{"compound": "FeB-type MnB", "space_group": "Pnma", "method": "r2SCAN, at 300 K with vibrations", "volume at 300 K with vibrations by r2SCAN [Å³ per atom]": 8.42, "observed": "volume = 8.58 Å³/atom (diffraction)"}
{"compound": "Hf-Ti-Co-Cu compound HfTiCoCu", "space_group": "F-43m", "method": "r2SCAN, at 300 K with vibrations", "volume at 300 K with vibrations by r2SCAN [Å³ per atom]": 15.32}
{"compound": "AlScTeO6", "space_group": "P312", "method": "r2SCAN, at 300 K with vibrations", "volume at 300 K with vibrations by r2SCAN [Å³ per atom]": 10.93}
{"compound": "YRu3B2", "space_group": "P6/mmm", "method": "r2SCAN, at 300 K with vibrations", "volume at 300 K with vibrations by r2SCAN [Å³ per atom]": 13.20, "observed": "volume = 13.13 Å³/atom (diffraction)"}
{"compound": "La2O4", "space_group": "C2/m", "method": "r2SCAN, at 300 K with vibrations", "volume at 300 K with vibrations by r2SCAN [Å³ per atom]": 15.68}
{"compound": "trinickel silicide", "space_group": "Pm-3m", "method": "r2SCAN, at 300 K with vibrations", "volume at 300 K with vibrations by r2SCAN [Å³ per atom]": 10.52}
{"compound": "yttrium monoaluminate", "space_group": "Pnma", "method": "r2SCAN, at 300 K with vibrations", "volume at 300 K with vibrations by r2SCAN [Å³ per atom]": 10.29, "observed": "YAlO3 (P63/mmc): volume = 12.34 Å³/atom (diffraction)"}
{"compound": "D019 Ir3W", "method": "r2SCAN, at 300 K with vibrations", "volume at 300 K with vibrations by r2SCAN [Å³ per atom]": 14.52, "observed": "volume = 14.35 Å³/atom (diffraction)"}